{"compound": "TaFePtPd", "space_group": "I-4m2, #119", "method": "DFT (LDA)", "net spin moment [μB per atom]": 0.4}
{"compound": "Rh3Al5", "space_group": "Fmm2, #42", "method": "PET-OMAD-S (machine-learned potential)", "remark": "without LO-TO splitting", "top zone-centre optical mode [cm-1]": 431}
{"compound": "LaInAl2N4", "space_group": "I-4, #82", "method": "DFT-r2SCAN", "ΔH_f [eV atom⁻¹]": -1.1}
{"compound": "LaH2I", "space_group": "R-3m, #166", "method": "DFT-r2SCAN", "remark": "doubtful: it includes the strain energy of another functional's geometry", "ΔH_f [eV atom⁻¹]": -1.2}
{"compound": "MgSc2CAs", "space_group": "P4/mmm", "system": "on the lattice of MgSc2CSb", "method": "DFT-HSE06", "lowest optical phonon frequency at Γ (imaginary shown as negative) [cm-1]": 86.64}
{"compound": "CaMgBiH", "space_group": "P4/nmm, #129", "method": "SevenNet-l3i5 (machine-learned potential)", "G_H [GPa]": 8.89, "E_VRH [GPa]": 24.42, "elastic tensor component C11 [GPa]": 59.66, "elastic tensor component C12 [GPa]": 24.51, "elastic tensor component C13 [GPa]": 24.64, "elastic tensor component C33 [GPa]": 34.86}
{"compound": "Cu4Ni2Sn3Sb3", "space_group": "R32", "method": "DFT-PBEsol", "lowest optical phonon frequency at Γ (imaginary shown as negative) [cm-1]": 78.31}
{"compound": "TiNbRu3Ag", "space_group": "Amm2", "method": "MACE-MPA-0 (machine-learned potential)", "average volume per atom [Å³ per atom]": 15}
{"compound": "ZnF2", "space_group": "R-3m", "method": "PET-OMat-S+D3(BJ) (machine-learned potential)", "direction-averaged lattice contribution to the thermal conductivity at 300 K [W/(m·K)]": 4.423, "κ_ph(300 K) perpendicular to the c axis [W/(m·K)]": 5.805, "c-axis lattice thermal conductivity at 300 K [W/(m·K)]": 1.659, "isotopically pure lattice thermal conductivity κ_pure at 300 K, averaged over x, y and z [W/(m·K)]": 4.457}
{"compound": "HP-bismuth trioxide", "method": "DFT (LDA)", "average volume per atom [Å³ per atom]": 15, "expt.": "Bi2O3 (P-421c): volume = 16.88 Å³/atom (diffraction)"}
{"compound": "tetragonal VIr", "method": "PET-MAD-S 1.6 (machine-learned potential)", "lowest optical phonon frequency at Γ (imaginary shown as negative) [cm-1]": 167.9}
{"compound": "Rb2MoOBr5", "space_group": "I4mm, #107", "method": "PBEsol+DMFT", "largest local d moment surviving at long times in the paramagnet [Bohr magnetons]": 0.939, "highest instantaneous on-site magnetic moment of the d electrons [Bohr magnetons]": 1.764}
{"compound": "Li2InBS4", "space_group": "I-4, #82", "method": "DFT-HSE06", "computed bandgap energy [eV]": 4.1}
{"compound": "Mg2Sc2Cu3", "space_group": "R-3m, #166", "method": "DFT-r2SCAN", "electron-phonon resistivity at 300 K [μΩ-cm]": 29}
{"compound": "RuCo2NiSi8", "space_group": "P4/mmm, #123", "system": "+3% biaxial (001) strain at constant perpendicular cell length", "method": "GFN1-xTB (tight binding)", "remark": "doubtful: it relaxed to a cell whose proportions differ from the given one's by over 8%", "total energy per atom referenced to zero strain [meV per atom]": 23.00, "direction-averaged in-plane stress σ_ip (positive for tension) [GPa]": 7.498}
{"compound": "AuCu6Zn", "space_group": "P4/mmm, #123", "method": "vdW-DF3-opt1", "electronic density of states near the Fermi level (within about 0.2 eV) [states/eV per atom]": 0.264}
{"compound": "Zr2As", "space_group": "I4/mmm, #139", "system": "+2% [001] uniaxial strain, lateral dimensions fixed", "method": "DFT-r2SCAN", "lowest optical phonon frequency at Γ (imaginary shown as negative) [cm-1]": 94.93}
{"compound": "K2MgSnS4", "space_group": "I-42m, #121", "system": "fixed K2MgGeS4 cell", "method": "DFT-HSE06", "computed smallest valence-to-conduction band gap at the same k-point [eV]": 3.824}
{"compound": "Ti2CuGe", "space_group": "P4/mmm", "system": "on the lattice of Ti2CuSn", "method": "DFT-HSE06", "computed bandgap energy [eV]": 0.0}
{"compound": "SrCaAgSb", "space_group": "F-43m, #216", "method": "DFT-HSE06", "computed smallest valence-to-conduction band gap at the same k-point [eV]": 0.226}
{"compound": "RuNiCuAl2", "space_group": "I4mm, #107", "method": "SevenNet-l3i5 (machine-learned potential)", "bulk elastic modulus [GPa]": 174}
{"compound": "Ti5Ru", "space_group": "Cmmm, #65", "method": "rev-vdW-DF2", "electronic density of states near the Fermi level (within about 0.2 eV) [states/eV per atom]": 1.278}
{"compound": "Gd3YO4F4", "space_group": "Cm", "method": "DFT-PBEsol", "average volume per atom [Å³ per atom]": 13}
{"compound": "YCuMnGe2", "space_group": "I-4m2, #119", "method": "MACE-MPA-0 (machine-learned potential)", "average volume per atom [Å³ per atom]": 17}